Relaxed structures from a DFT study of Ge on S's site in Sb2S3 (Pnma)

They can include metastable forms and reference structures, such as a clean host or a free molecule. Learned potentials proposed many of the starting structures, and made any amorphous part.

A periodic cell (GeS71Sb48, charge -2), relaxed in r2SCAN+rVV10:
120
Lattice="0 11.4668 -11.2231 0 -11.4668 -11.2231 -11.522 0 -11.2231" pbc="T T T"
Sb -9.686 -1.134 -28.018
Ge -11.518 1.206 -27.062
S -7.668 1.386 -27.002
S -7.682 -2.29 -26.3
Sb -9.566 2.523 -25.781
S -9.619 -5.181 -25.556
S -9.609 6.266 -25.512
S -5.823 0.502 -24.147
S -9.584 0.563 -24.116
Sb -9.599 -3.162 -24.028
Sb -5.779 -3.18 -24.015
S -7.65 3.479 -23.286
S -7.71 -4.276 -22.759
S -7.68 7.184 -22.74
Sb -7.684 1.167 -22.401
Sb -3.804 1.218 -22.376
Sb -5.762 4.553 -21.664
Sb -9.681 -6.818 -21.553
Sb -9.601 4.573 -21.619
S -5.777 -1.459 -21.372
S -1.917 -1.463 -21.36
S -9.611 -1.448 -21.368
S -9.613 10.005 -21.36
S -9.606 -9.165 -20.698
S -1.925 2.303 -20.699
S -9.611 2.326 -20.596
S -5.697 2.337 -20.581
Sb -7.69 -2.54 -20.099
Sb -3.851 -2.54 -20.092
Sb -7.679 8.932 -20.086
S -7.755 -6.202 -19.857
S -3.868 -6.226 -19.876
S -7.659 5.243 -19.871
S -3.768 5.267 -19.854
S -0.005 -0.583 -18.603
S -7.694 -0.512 -18.588
S -3.855 -0.507 -18.605
S -7.678 10.961 -18.601
Sb -7.717 -8.231 -18.38
Sb -7.652 3.216 -18.386
Sb -3.806 3.236 -18.381
Sb -0.001 2.891 -17.985
S -1.921 -3.465 -17.839
S -9.614 -3.424 -17.811
S -5.774 -3.429 -17.829
S -9.614 8.001 -17.833
S -5.764 8.036 -17.824
S -9.636 -7.165 -17.056
S -5.798 -7.167 -17.103
S -1.949 -7.194 -17.085
S -9.584 4.273 -17.087
S -5.729 4.297 -17.102
S -1.888 4.302 -17.057
Sb -5.736 -1.157 -16.854
Sb -5.809 10.309 -16.852
Sb -9.611 -1.159 -16.829
Sb -1.872 -1.139 -16.809
Sb -0.004 -4.57 -16.161
Sb -3.82 -4.553 -16.075
Sb -7.718 6.915 -16.077
Sb -7.679 -4.559 -16.025
Sb -3.86 6.906 -16.023
S -3.858 1.385 -15.777
S -3.866 -10.032 -15.712
S -7.666 1.436 -15.713
S -0.008 -2.28 -15.151
S -7.685 -2.288 -15.058
S -3.852 -2.287 -15.082
S -3.848 9.175 -15.054
Sb -1.954 2.517 -14.562
Sb -5.786 -8.971 -14.459
Sb -5.745 2.497 -14.461
Sb -1.941 -8.926 -14.429
Sb -9.594 2.54 -14.432
S -5.763 -5.206 -14.299
S -1.921 -5.177 -14.332
S -5.771 6.257 -14.299
S -1.924 6.263 -14.288
S -1.935 -10.949 -12.931
S -9.598 0.518 -12.934
S -5.711 0.502 -12.925
S -1.945 0.559 -12.895
Sb -9.599 -3.177 -12.779
Sb -5.766 -3.178 -12.788
Sb -1.942 -3.162 -12.801
Sb -1.941 8.287 -12.78
S -3.898 -8.042 -12.224
S -0.004 -8.019 -12.208
S -7.632 3.423 -12.227
S -3.878 3.477 -12.073
S -0.001 3.485 -12.126
S -0.008 -4.242 -11.56
S -3.83 -4.275 -11.534
S -3.856 7.185 -11.516
S -0.005 7.182 -11.523
Sb -0.003 -10.253 -11.168
Sb -7.731 1.218 -11.153
Sb -3.851 1.169 -11.18
Sb -0.01 1.215 -11.174
Sb -5.762 4.552 -10.45
Sb -1.92 4.571 -10.4
Sb -1.845 -6.817 -10.332
S -5.755 -1.457 -10.149
S -1.923 -1.446 -10.144
S -5.832 2.336 -9.366
S -1.92 2.323 -9.377
Sb -0.005 -2.556 -8.878
Sb -3.84 -2.539 -8.877
Sb -0.002 8.849 -8.91
S -0.002 -6.146 -8.732
S -0.006 5.226 -8.63
S -3.842 -0.514 -7.363
S -0.008 -0.515 -7.354
Sb -3.875 3.218 -7.163
Sb -0.003 3.197 -7.134
S -1.922 -3.426 -6.587
Sb -1.933 -1.161 -5.604
Sb -0.009 -4.546 -4.825
S -0.006 1.455 -4.483
S -0.006 -2.274 -3.835

A periodic cell (GeS71Sb48), relaxed in r2SCAN+rVV10:
120
Lattice="0 11.4668 -11.2231 0 -11.4668 -11.2231 -11.522 0 -11.2231" pbc="T T T"
S -11.507 -0.531 -29.816
Sb -9.658 -1.188 -28.06
Sb -11.507 -4.597 -27.381
S -7.576 1.425 -27.022
Ge -11.258 1.039 -26.627
S -7.674 -2.309 -26.293
Sb -9.424 2.941 -26.243
S -9.612 -5.216 -25.566
S -9.608 6.295 -25.54
S -10.119 0.446 -24.6
S -5.695 0.561 -24.227
Sb -5.767 -3.181 -24.061
Sb -9.611 -3.185 -24.042
S -11.509 -8.013 -23.427
S -7.655 3.511 -23.418
S -11.516 -4.304 -22.752
S -7.695 -4.264 -22.775
S -7.662 7.182 -22.764
S -11.508 7.195 -22.748
Sb -3.795 1.11 -22.603
Sb -11.48 -10.272 -22.453
Sb -7.577 1.318 -22.337
Sb -9.555 -6.869 -21.693
Sb -9.598 4.558 -21.686
Sb -5.817 4.572 -21.706
S -9.608 -1.41 -21.418
S -5.771 -1.407 -21.408
S -1.908 -1.44 -21.381
S -9.59 10.027 -21.386
S -5.795 2.228 -20.763
S -9.62 -9.123 -20.652
S -9.545 2.303 -20.68
S -1.864 2.31 -20.605
Sb -7.69 -2.508 -20.155
Sb -11.507 -2.515 -20.137
Sb -3.845 -2.519 -20.134
Sb -11.508 8.908 -20.141
Sb -7.666 8.936 -20.109
S -7.72 -6.185 -19.889
S -3.826 -6.186 -19.882
S -3.876 5.133 -19.891
S -11.47 5.21 -19.908
S -7.636 5.219 -19.916
S -11.514 -0.507 -18.596
S -7.679 -0.502 -18.609
S -3.836 -0.512 -18.604
Sb -0.015 3.141 -18.62
S -7.662 10.96 -18.614
Sb -7.58 -8.25 -18.503
Sb -11.484 3.175 -18.43
Sb -7.671 3.192 -18.4
Sb -3.842 3.139 -18.319
S -1.919 -3.46 -17.875
S -9.6 7.971 -17.864
S -9.59 -3.427 -17.833
S -5.763 -3.439 -17.844
S -5.757 8.025 -17.841
S -9.594 -7.15 -17.19
S -5.737 -7.173 -17.132
S -1.867 -7.204 -17.14
S -1.905 4.137 -17.096
S -9.559 4.266 -17.123
S -5.748 4.279 -17.083
Sb -9.589 -1.163 -16.854
Sb -5.74 -1.173 -16.86
Sb -5.776 10.298 -16.88
Sb -1.905 -1.193 -16.847
Sb -3.836 -4.569 -16.086
Sb -11.513 -4.543 -16.068
Sb -7.665 -4.542 -16.078
Sb -7.692 6.902 -16.078
Sb -3.838 6.899 -16.06
S -3.786 -10.021 -15.795
S -11.474 1.442 -15.755
S -7.651 1.44 -15.734
S -3.841 1.39 -15.745
S 0.001 -2.328 -15.16
S -11.519 -2.274 -15.09
S -7.666 -2.282 -15.076
S -3.829 -2.297 -15.107
S -3.831 9.164 -15.078
Sb -5.703 -8.889 -14.609
Sb -1.875 -8.891 -14.558
Sb -5.725 2.548 -14.529
Sb -9.571 2.569 -14.492
Sb -1.904 2.562 -14.536
S -5.747 -5.208 -14.324
S -1.911 -5.219 -14.348
S -5.749 6.246 -14.315
S -1.905 6.251 -14.314
S -1.868 -10.944 -13.029
S -9.563 0.536 -12.963
S -5.741 0.561 -12.918
S -2.075 0.566 -12.906
Sb -9.59 -3.162 -12.788
Sb -5.745 -3.189 -12.801
Sb -1.913 -3.23 -12.793
Sb -1.923 8.276 -12.804
S -3.778 -8.021 -12.187
S -7.672 3.48 -12.175
S -0.025 3.488 -12.176
S -3.88 3.503 -12.07
S -3.823 -4.309 -11.53
S -3.845 7.198 -11.532
Sb -0.032 1.114 -11.434
Sb -7.643 1.194 -11.248
Sb -3.832 1.229 -11.099
Sb -1.858 4.571 -10.468
Sb -1.98 -6.917 -10.432
Sb -5.673 4.653 -10.412
S -5.745 -1.458 -10.173
S -1.92 -1.445 -10.165
S -1.925 2.35 -9.381
S -5.803 2.397 -9.36
Sb -3.831 -2.548 -8.891
S 0.001 -6.229 -8.663
S -3.841 -0.516 -7.388
Sb -3.79 3.208 -7.237
S -1.916 -3.432 -6.617
Sb -1.916 -1.173 -5.628

A periodic cell (GeS71Sb48, charge +2), relaxed in r2SCAN+rVV10:
120
Lattice="0 11.4668 -11.2231 0 -11.4668 -11.2231 -11.522 0 -11.2231" pbc="T T T"
S -11.513 -0.481 -29.798
Sb -9.569 -1.159 -28.042
S -7.464 1.462 -27.034
S -7.676 -2.282 -26.304
Sb -8.619 3.604 -26.271
S -11.514 -2.301 -26.248
Ge -10.719 2.049 -25.589
S -9.666 6.316 -25.587
S -9.592 -5.241 -25.535
S -9.709 0.424 -24.323
S -5.656 0.519 -24.252
Sb -9.593 -3.208 -24.035
Sb -5.741 -3.203 -24.036
S -11.465 3.264 -23.657
S -7.666 3.425 -23.455
S -11.513 -4.309 -22.755
S -7.637 -4.297 -22.758
S -7.725 7.137 -22.774
Sb -11.517 -10.306 -22.47
Sb -3.886 1.12 -22.501
Sb -7.686 1.168 -22.503
Sb -11.508 1.052 -22.446
Sb -9.669 -6.896 -21.703
Sb -9.518 4.523 -21.722
Sb -5.737 4.521 -21.709
S -9.594 -1.459 -21.422
S -5.728 -1.423 -21.407
S -1.914 -1.427 -21.398
S -9.612 10.011 -21.415
S -9.618 2.209 -20.803
S -5.831 2.213 -20.769
S -9.596 -9.124 -20.62
S -1.895 2.326 -20.569
Sb -11.518 -2.558 -20.156
Sb -7.661 -2.525 -20.145
Sb -3.823 -2.521 -20.139
Sb -7.693 8.921 -20.111
S -7.59 -6.233 -19.973
S -3.747 -6.249 -19.953
S -7.735 5.154 -19.965
S -11.515 -6.251 -19.858
S -3.921 5.15 -19.893
S -11.506 5.186 -19.943
Sb -7.531 -8.325 -18.591
S -11.517 -0.53 -18.65
S -7.674 -0.512 -18.623
S -3.824 -0.518 -18.58
Sb -0.114 3.072 -18.642
S -7.705 10.951 -18.604
Sb -7.719 3.148 -18.377
Sb -11.507 3.179 -18.404
Sb -3.912 3.111 -18.346
S -9.586 -3.455 -17.884
S -5.778 8.016 -17.871
S -5.762 -3.441 -17.838
S -1.907 -3.408 -17.808
S -9.615 8.062 -17.807
S -9.493 -7.185 -17.323
S -5.632 -7.199 -17.207
S -1.958 4.116 -17.155
S -1.857 -7.179 -17.13
S -9.615 4.291 -17.141
S -5.855 4.284 -17.139
Sb -9.611 -1.187 -16.898
Sb -5.729 10.28 -16.892
Sb -5.782 -1.177 -16.836
Sb -1.952 -1.16 -16.831
Sb -3.844 -4.562 -16.053
Sb -7.664 -4.512 -16.13
Sb -7.697 6.917 -16.062
Sb -3.846 6.879 -16.11
Sb -0.006 -4.549 -16.041
S -3.66 -10.096 -15.852
S -11.487 1.405 -15.792
S -7.76 1.412 -15.799
S -3.976 1.458 -15.75
S -7.69 -2.274 -15.104
S -3.845 -2.284 -15.081
S -3.83 9.148 -15.14
Sb -5.542 -8.962 -14.648
Sb -1.841 -8.936 -14.553
Sb -9.618 2.555 -14.554
Sb -5.862 2.548 -14.525
S -1.921 6.225 -14.365
S -5.764 -5.221 -14.34
S -1.93 -5.237 -14.313
Sb -2.106 2.547 -14.338
S -5.753 6.248 -14.341
S -1.87 -10.937 -12.983
S -1.986 0.418 -13.035
S -9.606 0.55 -12.967
S -5.849 0.505 -12.995
Sb -5.783 -3.223 -12.805
Sb -1.928 -3.222 -12.783
Sb -1.915 8.245 -12.827
Sb -9.628 -3.161 -12.723
S -3.828 3.362 -12.358
S -7.712 3.462 -12.161
S -3.774 -8.019 -12.135
S -0.007 -7.997 -12.148
S -3.87 -4.321 -11.529
S -3.814 7.172 -11.545
S -0.011 7.165 -11.524
Sb -3.845 1.112 -11.295
Sb -7.676 1.149 -11.234
Sb -5.831 4.583 -10.525
Sb -1.981 -6.888 -10.407
Sb -1.922 4.602 -10.379
S -5.799 -1.467 -10.182
S -1.933 -1.473 -10.19
S -1.878 2.265 -9.581
S -5.702 2.327 -9.504
Sb -3.865 -2.566 -8.915
Sb -0.014 8.964 -8.883
S -3.858 -0.527 -7.426
Sb -3.746 3.175 -7.204
S -1.938 -3.467 -6.683
Sb -1.907 -1.213 -5.67
Sb -0.019 -4.576 -4.91
S -0.021 -2.311 -3.941

A periodic cell (GeS71Sb48, charge -1, atomic moments summing to 0.5 μB), relaxed in r2SCAN+rVV10:
120
Lattice="0 11.4668 -11.2231 0 -11.4668 -11.2231 -11.522 0 -11.2231" pbc="T T T"
Sb -11.516 3.135 -29.53
Sb -9.652 -1.158 -28.059
Ge -11.516 1.259 -27.153
S -7.631 1.408 -26.981
S -7.69 -2.296 -26.293
Sb -9.565 2.569 -25.814
S -9.621 -5.202 -25.536
S -9.6 6.255 -25.511
S -9.596 0.575 -24.177
S -5.776 0.53 -24.141
Sb -9.61 -3.194 -23.998
Sb -5.779 -3.196 -24.006
S -11.519 3.492 -23.373
S -7.644 3.484 -23.309
S -7.706 -4.293 -22.739
S -7.667 7.172 -22.736
Sb -7.71 1.192 -22.404
Sb -3.853 1.183 -22.389
Sb -9.61 -6.897 -21.588
Sb -9.606 4.566 -21.635
Sb -5.782 4.563 -21.628
S -5.775 -1.455 -21.369
S -1.919 -1.482 -21.363
S -9.608 -1.445 -21.362
S -9.606 9.983 -21.365
S -9.61 -9.181 -20.624
S -9.606 2.313 -20.626
S -5.735 2.314 -20.59
S -1.909 2.289 -20.617
Sb -3.85 -2.551 -20.097
Sb -7.687 -2.538 -20.095
Sb -7.674 8.919 -20.096
S -11.516 -6.228 -19.873
S -7.707 -6.24 -19.857
S -3.851 -6.242 -19.868
S -7.673 5.228 -19.858
S -3.808 5.231 -19.848
S -0.001 -0.58 -18.62
S -7.688 -0.517 -18.576
S -3.851 -0.516 -18.602
S -7.673 10.952 -18.601
Sb -7.662 -8.273 -18.381
Sb -7.684 3.198 -18.369
Sb -3.85 3.193 -18.378
S -1.921 -3.468 -17.844
S -9.603 -3.438 -17.798
S -5.763 -3.441 -17.815
S -9.606 7.998 -17.841
S -5.765 8.025 -17.813
S -9.604 -7.18 -17.092
S -5.76 -7.183 -17.09
S -1.926 -7.196 -17.08
S -9.608 4.269 -17.077
S -5.76 4.28 -17.087
S -1.904 4.288 -17.091
Sb -9.6 -1.174 -16.819
Sb -5.739 -1.172 -16.837
Sb -1.883 -1.16 -16.841
Sb -5.79 10.295 -16.836
Sb -3.828 -4.559 -16.06
Sb -0.002 -4.566 -16.112
Sb -7.701 6.907 -16.061
Sb -7.676 -4.566 -16.033
Sb -3.851 6.899 -16.033
S -3.888 1.408 -15.758
S -3.843 -10.038 -15.714
S -7.687 1.43 -15.715
S -7.675 -2.296 -15.054
S -3.835 -2.292 -15.074
S -0.002 -2.278 -15.126
S -3.85 9.167 -15.053
Sb -1.951 2.565 -14.596
Sb -5.764 -8.941 -14.484
Sb -5.763 2.526 -14.488
Sb -1.929 -8.937 -14.439
Sb -9.606 2.531 -14.438
S -5.752 -5.218 -14.294
S -1.91 -5.202 -14.313
S -5.774 6.247 -14.294
S -1.925 6.255 -14.287
S -1.92 0.573 -12.956
S -1.934 -10.956 -12.918
S -9.6 0.508 -12.923
S -5.749 0.527 -12.926
Sb -9.594 -3.189 -12.769
Sb -5.75 -3.195 -12.78
Sb -1.921 -3.196 -12.773
Sb -1.934 8.278 -12.771
S -0.003 -8.041 -12.163
S -7.68 3.434 -12.161
S -3.844 -8.028 -12.149
S -3.875 3.478 -12.097
S -3.822 -4.294 -11.513
S -0.003 -4.294 -11.507
S -3.857 7.173 -11.513
S -0.001 7.168 -11.525
Sb -0.001 -10.297 -11.172
Sb -7.673 1.18 -11.174
Sb -3.82 1.189 -11.185
Sb -0.002 1.199 -11.241
Sb -1.906 -6.895 -10.36
Sb -5.734 4.559 -10.416
Sb -1.909 4.565 -10.419
S -5.749 -1.455 -10.146
S -1.916 -1.444 -10.138
S -5.788 2.307 -9.385
S -1.919 2.31 -9.411
Sb -3.835 -2.537 -8.873
Sb -0.001 -2.54 -8.872
Sb -0.001 8.84 -8.896
S -0.002 5.213 -8.64
S -3.838 -0.517 -7.352
S -0.002 -0.519 -7.342
Sb -3.839 3.198 -7.15
Sb -0.002 3.188 -7.142
S -1.923 -3.439 -6.575
Sb -1.927 -1.175 -5.594
Sb -0.003 -4.56 -4.808
S -0.007 1.434 -4.479
S -0.001 -2.289 -3.827

A periodic cell (GeS71Sb48, charge +1, atomic moments summing to 0.6 μB), relaxed in r2SCAN+rVV10:
120
Lattice="0 11.4668 -11.2231 0 -11.4668 -11.2231 -11.522 0 -11.2231" pbc="T T T"
S -11.5 -0.514 -29.828
Sb -9.618 -1.185 -28.089
Sb -11.521 -4.588 -27.318
S -7.491 1.437 -27.023
Ge -11.056 1.157 -26.447
S -11.507 -2.324 -26.335
S -7.685 -2.285 -26.314
Sb -9.211 3.092 -26.309
S -9.606 6.295 -25.554
S -9.599 -5.222 -25.548
S -10.057 0.365 -24.523
S -5.636 0.544 -24.262
Sb -9.603 -3.179 -24.038
Sb -5.754 -3.179 -24.044
S -7.635 3.466 -23.461
S -11.492 -8.006 -23.414
S -11.519 3.436 -23.433
S -7.67 -4.267 -22.765
S -11.506 7.187 -22.76
S -7.665 7.168 -22.768
S -11.506 -4.301 -22.749
Sb -3.779 1.09 -22.631
Sb -11.457 -10.287 -22.476
Sb -7.564 1.282 -22.371
Sb -9.568 -6.876 -21.72
Sb -9.562 4.53 -21.732
Sb -5.781 4.55 -21.707
S -9.596 -1.425 -21.417
S -5.749 -1.407 -21.408
S -1.901 -1.436 -21.4
S -9.586 10.025 -21.408
S -5.788 2.203 -20.788
S -9.593 -9.121 -20.66
S -9.519 2.262 -20.739
S -1.847 2.32 -20.583
Sb -7.671 -2.516 -20.165
Sb -11.507 8.924 -20.152
Sb -11.501 -2.531 -20.141
Sb -3.826 -2.525 -20.144
Sb -7.67 8.927 -20.122
S -11.44 5.193 -19.955
S -11.498 -6.232 -19.888
S -7.657 -6.19 -19.928
S -3.784 -6.193 -19.924
S -3.884 5.119 -19.901
S -7.633 5.189 -19.945
Sb -0.039 3.098 -18.684
Sb -7.525 -8.265 -18.569
S -11.503 -0.516 -18.613
S -7.67 -0.51 -18.612
S -3.824 -0.517 -18.603
S -7.683 10.956 -18.608
Sb -11.456 3.186 -18.434
Sb -7.656 3.189 -18.388
Sb -3.853 3.121 -18.317
S -1.91 -3.444 -17.862
S -9.6 8.005 -17.852
S -5.758 8.024 -17.851
S -9.582 -3.443 -17.844
S -5.751 -3.442 -17.841
S -9.539 -7.154 -17.248
S -5.689 -7.184 -17.158
S -1.826 -7.177 -17.161
S -1.9 4.095 -17.117
S -9.549 4.292 -17.142
S -5.755 4.281 -17.087
Sb -9.587 -1.173 -16.873
Sb -1.94 -1.194 -16.862
Sb -5.746 10.287 -16.875
Sb -5.756 -1.181 -16.848
Sb -11.515 -4.556 -16.089
Sb -3.838 -4.571 -16.09
Sb -7.662 -4.546 -16.094
Sb -7.691 6.91 -16.073
Sb -3.841 6.894 -16.077
S -3.718 -10.026 -15.829
S -11.445 1.441 -15.789
S -7.651 1.443 -15.746
S -3.847 1.392 -15.731
S -11.52 -2.294 -15.103
S -7.659 -2.288 -15.088
S -3.822 -2.296 -15.112
S -3.829 9.165 -15.103
Sb -5.611 -8.89 -14.62
Sb -1.83 -8.894 -14.582
Sb -5.74 2.547 -14.495
Sb -1.916 2.478 -14.486
Sb -9.554 2.579 -14.523
S -5.738 -5.216 -14.331
S -1.909 -5.228 -14.331
S -1.912 6.236 -14.332
S -5.753 6.26 -14.325
S -1.826 -10.945 -13.049
S -9.559 0.543 -12.981
S -5.746 0.537 -12.938
S -2.039 0.498 -12.901
Sb -9.586 -3.167 -12.785
Sb -5.741 -3.208 -12.795
Sb -1.907 -3.222 -12.786
Sb -1.912 8.261 -12.824
S -3.736 -8.029 -12.183
S -7.665 3.468 -12.196
S -3.836 3.462 -12.148
S -3.823 -4.32 -11.524
S -3.839 7.194 -11.542
Sb -0.011 1.095 -11.362
Sb -7.633 1.178 -11.271
Sb -3.811 1.213 -11.118
Sb -1.808 4.555 -10.518
Sb -1.963 -6.906 -10.434
Sb -5.656 4.658 -10.43
S -5.752 -1.457 -10.165
S -1.916 -1.458 -10.165
S -1.898 2.325 -9.439
S -5.757 2.394 -9.393
Sb -3.832 -2.555 -8.89
S -3.836 -0.518 -7.395
Sb -3.753 3.222 -7.248
S -1.911 -3.447 -6.635
Sb -1.901 -1.188 -5.643

A periodic cell (GeS71Sb48, charge +4), relaxed in r2SCAN+rVV10:
120
Lattice="0 11.4668 -11.2231 0 -11.4668 -11.2231 -11.522 0 -11.2231" pbc="T T T"
S -11.519 -0.438 -29.892
Sb -11.514 3.209 -29.804
Sb -9.484 -1.114 -28.235
Sb -11.514 -4.533 -27.268
S -7.553 1.564 -26.955
S -7.685 -2.245 -26.337
Ge -11.508 0.123 -25.967
S -9.568 6.208 -25.556
S -9.612 -5.179 -25.547
Sb -9.355 2.598 -25.489
S -9.718 0.373 -24.394
S -5.63 0.537 -24.246
Sb -9.576 -3.186 -23.971
Sb -5.76 -3.2 -24.02
S -7.772 3.324 -23.684
S -11.518 -7.975 -23.367
S -11.516 3.422 -23.405
S -11.521 7.153 -22.752
S -11.518 -4.272 -22.737
S -7.633 -4.319 -22.725
S -7.669 7.195 -22.733
Sb -7.429 1.127 -22.45
Sb -3.719 1.155 -22.523
Sb -11.518 -10.267 -22.378
Sb -11.521 1.258 -22.204
Sb -9.592 -6.885 -21.734
Sb -9.652 4.601 -21.636
Sb -5.709 4.639 -21.59
S -9.595 -1.449 -21.404
S -5.792 -1.388 -21.397
S -1.925 -1.427 -21.442
S -9.593 10.044 -21.438
S -5.847 2.245 -20.814
S -9.6 -9.129 -20.662
S -9.582 2.272 -20.739
S -1.913 2.34 -20.659
Sb -11.516 -2.567 -20.163
Sb -3.841 -2.505 -20.191
Sb -7.669 8.961 -20.198
Sb -7.692 -2.536 -20.118
Sb -11.519 8.972 -20.148
S -7.567 -6.306 -19.913
S -3.817 -6.257 -19.911
S -11.514 -6.215 -19.938
S -11.52 5.191 -19.934
S -7.695 5.213 -19.91
S -3.941 5.164 -19.909
S -11.517 -0.533 -18.633
S -7.709 -0.521 -18.589
S -3.85 -0.467 -18.632
S -7.664 10.997 -18.63
Sb -7.634 -8.336 -18.277
Sb -11.52 3.116 -18.314
Sb -3.871 3.133 -18.279
Sb -7.718 3.21 -18.341
S -1.889 -3.397 -17.855
S -9.63 8.069 -17.857
S -9.608 -3.473 -17.842
S -5.749 -3.423 -17.828
S -5.766 8.042 -17.837
S -9.558 -7.237 -17.187
S -1.948 4.228 -17.186
S -5.694 -7.154 -17.095
S -1.863 -7.123 -17.143
S -9.655 4.342 -17.143
S -5.818 4.311 -17.096
Sb -2.016 -1.108 -17.022
Sb -9.622 -1.193 -16.881
Sb -5.829 -1.197 -16.777
Sb -5.676 10.266 -16.781
Sb -11.519 -4.598 -16.093
Sb -7.677 -4.575 -16.102
Sb -3.853 -4.515 -16.067
Sb -3.837 6.893 -16.105
Sb -7.658 6.951 -16.076
S -3.743 -10.008 -15.799
S -11.519 1.462 -15.816
S -7.774 1.461 -15.8
S -3.957 1.565 -15.735
S -11.519 -2.357 -15.082
S -7.678 -2.303 -15.103
S -3.831 -2.245 -15.104
S -3.834 9.165 -15.105
S -0.007 -2.256 -14.823
Sb -1.879 -8.881 -14.521
Sb -5.6 -8.84 -14.532
Sb -9.638 2.587 -14.525
Sb -5.912 2.63 -14.54
S -5.743 -5.204 -14.332
S -1.898 -5.181 -14.319
Sb -2.159 2.599 -14.27
S -1.952 6.206 -14.334
S -5.774 6.265 -14.338
S -1.784 0.374 -13.178
S -1.847 -10.916 -13.001
S -5.886 0.539 -13.029
S -9.673 0.55 -13.004
Sb -9.607 -3.232 -12.817
Sb -5.752 -3.199 -12.798
Sb -1.943 -3.185 -12.751
Sb -1.912 8.233 -12.82
S -3.741 3.324 -12.465
S -3.782 -8.004 -12.201
S -7.73 3.462 -12.205
S -3.885 -4.32 -11.499
S -3.849 7.191 -11.512
Sb -7.799 1.154 -11.305
Sb -4.085 1.122 -11.239
Sb -1.908 -6.886 -10.51
Sb -5.797 4.635 -10.367
Sb -1.862 4.598 -10.412
S -5.723 -1.384 -10.173
S -1.915 -1.449 -10.18
S -5.664 2.238 -9.601
S -1.933 2.27 -9.517
Sb -3.82 -2.536 -8.897
S -3.803 -0.522 -7.368
Sb -3.795 3.206 -7.114
S -1.907 -3.473 -6.624
Sb -1.889 -1.196 -5.655

A periodic cell (GeS71Sb48, charge +3, atomic moments summing to 0.5 μB), relaxed in r2SCAN+rVV10:
120
Lattice="0 11.4668 -11.2231 0 -11.4668 -11.2231 -11.522 0 -11.2231" pbc="T T T"
S -11.509 -0.469 -29.847
Sb -11.511 3.21 -29.784
Sb -9.521 -1.161 -28.171
Sb -11.511 -4.589 -27.273
S -7.626 1.571 -26.955
S -11.5 -2.26 -26.266
S -7.674 -2.268 -26.326
Ge -11.398 0.309 -25.923
Sb -9.494 2.631 -25.553
S -9.579 6.227 -25.551
S -9.59 -5.216 -25.548
S -9.665 0.437 -24.323
S -5.669 0.557 -24.225
Sb -9.586 -3.208 -24.014
Sb -5.755 -3.189 -24.023
S -7.71 3.404 -23.547
S -11.514 -7.981 -23.384
S -11.506 3.45 -23.395
S -11.511 -4.291 -22.749
S -7.651 -4.296 -22.739
S -11.516 7.163 -22.739
S -7.659 7.198 -22.741
Sb -3.724 1.156 -22.526
Sb -11.521 -10.266 -22.393
Sb -7.441 1.208 -22.395
Sb -11.507 1.27 -22.216
Sb -9.596 -6.898 -21.74
Sb -9.59 4.606 -21.652
Sb -5.719 4.619 -21.627
S -9.598 -1.436 -21.405
S -5.775 -1.389 -21.394
S -1.919 -1.42 -21.416
S -9.584 10.044 -21.417
S -5.783 2.255 -20.77
S -9.605 -9.139 -20.672
S -9.592 2.297 -20.707
S -1.902 2.328 -20.669
Sb -11.51 -2.544 -20.161
Sb -7.656 8.971 -20.163
Sb -7.684 -2.521 -20.135
Sb -3.838 -2.494 -20.147
Sb -11.511 8.968 -20.137
S -7.589 -6.306 -19.903
S -3.828 -6.257 -19.891
S -11.513 -6.218 -19.933
S -11.514 5.208 -19.918
S -7.669 5.208 -19.919
S -3.907 5.17 -19.911
S -11.512 -0.522 -18.623
S -7.691 -0.517 -18.591
S -3.833 -0.478 -18.595
S -7.655 10.988 -18.613
Sb -11.516 3.143 -18.343
Sb -7.683 3.189 -18.348
Sb -3.842 3.152 -18.283
Sb -7.648 -8.342 -18.249
S -9.6 8.039 -17.875
S -9.599 -3.459 -17.841
S -5.75 -3.423 -17.827
S -1.892 -3.414 -17.848
S -5.748 8.042 -17.834
S -9.571 -7.214 -17.168
S -1.912 4.247 -17.168
S -9.615 4.319 -17.156
S -5.715 -7.152 -17.092
S -1.895 -7.149 -17.142
S -5.797 4.322 -17.109
Sb -9.614 -1.189 -16.868
Sb -1.955 -1.145 -16.919
Sb -5.792 -1.177 -16.812
Sb -5.704 10.285 -16.809
Sb -11.516 -4.571 -16.091
Sb -7.674 -4.56 -16.089
Sb -3.844 -4.526 -16.086
Sb -7.652 6.936 -16.086
Sb -3.832 6.909 -16.096
S -3.79 -9.988 -15.783
S -7.751 1.467 -15.807
S -3.924 1.596 -15.711
S -11.514 -2.327 -15.08
S -7.677 -2.295 -15.091
S -3.822 -2.267 -15.093
S -3.828 9.175 -15.096
Sb -1.895 -8.877 -14.531
Sb -5.678 -8.834 -14.501
Sb -9.636 2.586 -14.534
Sb -5.89 2.64 -14.539
S -5.741 -5.2 -14.331
S -1.905 -5.21 -14.326
S -1.931 6.231 -14.328
S -5.761 6.27 -14.331
Sb -2.134 2.692 -14.239
S -1.729 0.46 -13.193
S -1.858 -10.916 -13.013
S -9.658 0.544 -13.017
S -5.869 0.556 -13.024
Sb -9.599 -3.223 -12.81
Sb -5.747 -3.189 -12.81
Sb -1.912 -3.197 -12.796
Sb -1.912 8.245 -12.796
S -3.774 3.378 -12.42
S -3.783 -8.003 -12.208
S -7.731 3.465 -12.202
S -3.842 -4.289 -11.525
S -3.845 7.194 -11.512
Sb -7.798 1.152 -11.311
Sb -4.07 1.165 -11.226
Sb -1.923 -6.88 -10.483
Sb -5.802 4.638 -10.352
Sb -1.866 4.625 -10.375
S -5.712 -1.379 -10.186
S -1.899 -1.427 -10.191
S -5.677 2.238 -9.597
S -1.926 2.291 -9.502
Sb -3.807 -2.512 -8.918
S -3.807 -0.512 -7.369
Sb -3.819 3.183 -7.1
S -1.908 -3.454 -6.615
Sb -1.891 -1.184 -5.641
S -0.001 1.465 -4.592
